Formula	Space group	Case	Functional	Remark	Result	experiment
GaS	Pnnm	+2% uniaxial strain along [100]	PBEsol	without LO-TO splitting	highest Γ-point phonon frequency 389 cm^-1	unstrained GaS (layered hexagonal, P63/mmc): highest zone-centre phonon 359 cm⁻¹ (Raman spectroscopy)
BaCO3	Imm2, orthorhombic	-	vdW-DF-C09	-	atomic volume 15.5 A^3/atom	BaCO3 (Pnma): volume 15.23 Å³/atom (298 K, diffraction)